Simulation summary

At the PET-OMat-S (machine-learned potential) level, intermetallic AgCu (Pm3̄m, cubic) shows a second-order elastic constant C11 of 109.8 GPa, a second-order elastic constant C12 of 112.5 GPa and a second-order elastic constant C44 of 63.18 GPa. At the r²SCAN level, chalcopyrite CGSe (at 1 GPa) shows a mean atomic volume of 22 Å³/atom. Experimentally, CuGaSe2 (I-42d) at ambient pressure has a volume of 21.76 Å³/atom (293 K, diffraction). According to rigid-ion Morse (force field), the magnesium aluminum titanium oxide MgAl₂TiO₆ (R3, rhombohedral) (-1.2% uniaxial strain along [0001]) has an E(ε) − E(0) of 1.407 meV/atom and a uniaxial tensile stress (negative in compression) of -3.999 GPa. At the PET-OMat-S (machine-learned potential) level, the strontium calcium magnesium antimonide Sr₂CaMg₆Sb₆ (P3̄1m, trigonal) shows a G_VRH of 24.71 GPa, a Hill-averaged Young's modulus of 60.75 GPa, a maximum zone-centre phonon frequency ω_max of the modelled cell of 243.8 1/cm, an enthalpy of mixing ΔH_mix from the P3̄m1 end members CaMg₂Sb₂ and SrMg₂Sb₂ of 3.274 meV/atom, a ν_VRH of 0.229 and a polycrystalline P-wave velocity of 4.192 km s⁻¹. According to GGA-PBEsol, ordered Hf₀.₅Ti₀.₅Zn (Fm3̄m, cubic) has an E_form of -0.2 eV atom⁻¹. According to PBE0-1/3+SOC, cesium hexafluoroaurate(V) (CsAuF₆) (R3̄m, rhombohedral) (-1% biaxial strain in the (0001) plane) (remark: without LO-TO splitting) has a highest Γ-point phonon frequency of 658 1/cm. Experimentally, unstrained CsAuF6 (R-3) has a highest zone-centre phonon of 640 cm⁻¹ (powder, infrared absorption). According to r²SCAN, intermetallic Ti₃RuZn₄ (P4/mmm, tetragonal) has an E_form of -0.3 eV atom⁻¹. At the HSE03+SOC level, Sc2GaAl3 (R-3m) shows an average DOS within approximately ±0.2 eV of the Fermi level of 0.477 states/eV per atom. According to r²SCAN, ordered Hf₀.₅Zr₀.₅B₂ (Immm, orthorhombic) has a λe-ph of 0.130 and an electron MFP at room temperature of 46.21 nm. At the HSEsol+SOC level, lithium chloride (LiCl) (P6₃/mmc, hexagonal) shows a computed electronic band gap of 6.9 eV. In the lab, LiCl (phase not stated) shows a band gap of 9.4 eV (minimum gap). According to GGA-PBEsol, the rubidium zirconium iodide Rb₂ZrI₆ (Fm3̄m, cubic) (remark: without LO-TO splitting) has a highest Γ-point phonon frequency of 181 1/cm. According to DFT-LDA, HfZr5In3N3 (Cm) has a computed electronic band gap of 0.0 eV. At the HSE level, LaMg (Cmcm) (on the lattice of LaIn) shows a computed electronic band gap of 0.0 eV. When unstrained LaMg (Pm-3m) is measured, the band gap is 0 eV (a metal, no gap). At the r²SCAN level, bcc elemental barium (+3% biaxial strain in the (001) plane) shows an average DOS within approximately ±0.2 eV of the Fermi level of 1.290 states/eV per atom, an avg. Fermi velocity vF of 3.723 10⁵ m/s, a ħω_p (directional average) of 2.745 eV, a ħω_p,ab of 2.782 eV, a free-carrier plasma energy in the c direction of 2.671 eV and a bulk resistivity × MFP, directional mean of 27.45 10⁻¹⁶ Ω m². At the HSE level, the tantalum nickel phosphide TaNi₂P₂ (P3̄m1, trigonal) shows a lowest Γ-point phonon frequency excluding acoustic modes (imaginary reported as negative) of 141.3 1/cm. According to MACE-MPA-0 (machine-learned potential), the magnesium copper antimonide Mg₂Cu₃Sb (R3̄m, rhombohedral) has a second-order elastic constant C44 of 31.90 GPa, a ν_VRH of 0.318, a polycrystalline P-wave velocity of 4.550 km s⁻¹, a shear sound speed (polycrystalline) of 2.351 km s⁻¹ and a θD from elastic constants of 305.6 K.